Calculated properties

r2SCAN meta-GGA predicts that RbCoBiCl₆ in P312 (ferromagnetic configuration) has a volume of 31.4 Å³ per atom. HSE06+D3(BJ) gives C₂H₂N₂S₂ in Pbca a calculated band gap of 3.87 eV. r2SCAN meta-GGA gives Pt₆AgAu in P4/mmm a density of states within about 0.2 eV of the Fermi level of 0.880 states/eV per atom. DFT-LDA gives R-Nb2O5 in C2/m (-0.75% biaxial strain in the (100) plane) a calculated band gap of 2.17 eV. When unstrained Nb2O5 (phase not stated) is measured, the band gap is 3.48 eV. r²SCAN+rVV10 gives C₆H₄BrNO₃ in P2₁/c (at a pressure of 2 GPa) (remark: doubtful) a hole mass (harmonic mean over directions) of 1.041 m_e. HSE06 hybrid DFT predicts that Li₂HAsS₄ in P1 has a formation energy of -0.61 eV per atom. HISS gives WPt₃ in R-3m a volume of 15.1 Å³ per atom. HSE06+D3 predicts that CH₃N₃O₂Se in P-1 (+0.8% isotropic strain within the (010) plane) has a lattice constant a of 5.856 Å, a lattice constant b of 6.037 Å, a lattice constant c of 7.905 Å, a density of 2.290 g/cm³, a mean distance to the nearest neighbour of 1.267 Å and a shortest distance from C to its first shell of neighbours of 1.087 Å. GGA-PBEsol gives CaZrSeO₆ in P312 (remark: doubtful) a hole mass (harmonic mean over directions) of 5.950 m_e. HSE12s predicts that ordered IrGa₀.₂Al₀.₈ in P4/mmm ([110]–[001] shear strain: +1.5%) has a density of states within about 0.2 eV of the Fermi level of 0.181 states/eV per atom, an energy relative to the unstrained cell of 1.289 meV/atom and a shear stress of 2.069 GPa. GGA-PBEsol predicts that PbN3Cl in P21/m (remark: without LO-TO splitting) has a highest zone-center phonon frequency of 2161 cm⁻¹. r2SCAN meta-GGA predicts that LiNbCl₆ in R-3 has a hole mass (harmonic mean over directions) of 1.552 m_e. GGA-PBEsol gives CSe₂ in Pa-3 (at a pressure of 2 GPa) (remark: doubtful: it includes the strain energy of another functional's geometry) an enthalpy relative to the P42/mnm structure of -16.20 meV/atom. r2SCAN meta-GGA predicts that cubic Cu₃N (-1.6% isotropic strain within the (110) plane) has a volume of 13.4 Å³ per atom. Measurements on unstrained Cu3N (Pm-3m) find a volume of 13.87 Å³/atom (diffraction). r2SCAN meta-GGA predicts that La4PtSeS2 in Imma (Imma order with 62% unlike pairs) has a density of states within about 0.4 eV of the Fermi level of 0.657 states/eV per atom and an energy relative to the P2/m order of 7.320 meV/atom. r2SCAN meta-GGA predicts that a sheet of As₂Se₃ (under an in-plane biaxial strain of +1.2%) has an energy relative to the unstrained cell of 1.466 meV/atom and a mean in-plane stress, positive in tension of 0.569 N/m. mBJ predicts that ordered Sr₀.₅Ca₀.₅O₂ in C2 has a hole mass (harmonic mean over directions) of 2.019 m_e. HSE06 hybrid DFT predicts that Mg₅OSe₄ in Immm has a mean electron effective mass of 0.20 electron masses. MS0 gives CuMnO₂ in P-1 a net magnetic moment of 0.00 μB per atom. r2SCAN meta-GGA predicts that BaAs₃ in C2/m (uniaxial [001] strain of +2%, laterally clamped) has a density of states within about 0.2 eV of the Fermi level of 0.057 states/eV per atom, an energy relative to the unstrained cell of 1.922 meV/atom and a uniaxial stress, positive in tension of 1.150 GPa. r2SCAN meta-GGA gives Ba₃Ta₂CrO₉ in P-3m1 (uniaxial strain ∥ [0001]: +1%) a mean transverse strain of -0.252 %. HSE06 hybrid DFT predicts that NaLiTa₂O₆ in R3 (ordering with R3 symmetry, 23% of pairs unlike) has a volume of 12.7 Å³ per atom. vdW-DF-C09 gives ZrMo2O8 in P-3m1 (-1% uniaxial strain along [1-100]) a calculated band gap of 3.12 eV. PET-OMat-S (machine-learned potential) predicts that Pt₅Au in P4/mmm has a formation energy of 0.01 eV per atom. r2SCAN meta-GGA gives Ga₃AsBi₂ in P4/mmm (in the Ga₃PBi₂ lattice) a mean distance to the nearest neighbour of 2.998 Å and a mean distance from the As site to its 8 nearest neighbours of 2.811 Å. r2SCAN meta-GGA gives RbVBr3 in P63/mmc a net magnetic moment of 0.60 μB per atom. HSE06 hybrid DFT predicts that ordered Mg₀.₂₅Hg₀.₇₅S in R3m (uniaxial strain ∥ [1-100]: +2%) has a calculated smallest direct gap of 0.913 eV, an energy relative to the unstrained cell of 1.643 meV/atom and a uniaxial stress, positive in tension of 1.081 GPa. r²SCAN+D3(BJ) gives Sn₄GeS₄Se₆ in P3m1 (uniaxial strain ∥ [0001]: +2.4%) a volume of 24.7 Å³ per atom. GGA-PBEsol predicts that In4Al2NAs5 in P3m1 (-3% biaxial strain in the (0001) plane) has a volume of 23.1 Å³ per atom. GGA-PBEsol gives GaB₃NPAs₂ in Cm a formation energy of -0.06 eV per atom. GGA-PBEsol gives TlAlPo₂ in I4/mcm (under biaxial strain of +4.5% in the (001) plane, other dimensions fixed) (remark: doubtful: the gap is so narrow that the bands may be crossed or inverted) a calculated smallest direct gap of 0.234 eV. rSCAN predicts that TiCrIrZn in F-43m (uniaxial strain ∥ [001]: -2%) has a net magnetic moment of 0.75 μB per atom.